Computed values

PET-OMAD-S (machine-learned potential) gives Ga2RuSc4Zn in R-3m a volume of 17.5 Å³/atom.
DFT (PBE) gives Ag2Al2Au3Cu2 in P3m1 a density of states within about 0.2 eV of the Fermi level of 0.280 states/eV per atom.
DFT (LDA) predicts that a two-dimensional structure of NbTe4W has a work function of 5.09 eV.
DFT (PBE) predicts that CaO6Ru2Sr in P4/mmm has a volume of 12.3 Å³/atom.
DFT (r2SCAN) predicts that matlockite-type BrFSr in P4/nmm (-2% strain applied along the [110] axis) has a volume of 22.1 Å³/atom.
DFT (PBEsol) predicts that GaIn2N6Sc3 in P3m1 has a volume of 11.4 Å³/atom.
LAK gives VO2 in Fm-3m (at 6 GPa) a magnetic moment of 0.33 μB/atom.
Measurements on AlNi (Pm-3m) find a C44 of 116 GPa and a Poisson's ratio of 0.313 (298 K). DFT (PBEsol) gives beta-AlNi an elastic constant C44 of 127.8 GPa, a Poisson's ratio (Hill average) of 0.305, a longitudinal speed of sound in a polycrystal of 6.781 km/s, a transverse speed of sound in a polycrystal of 3.590 km/s and an elastic Debye temperature of 525.0 K.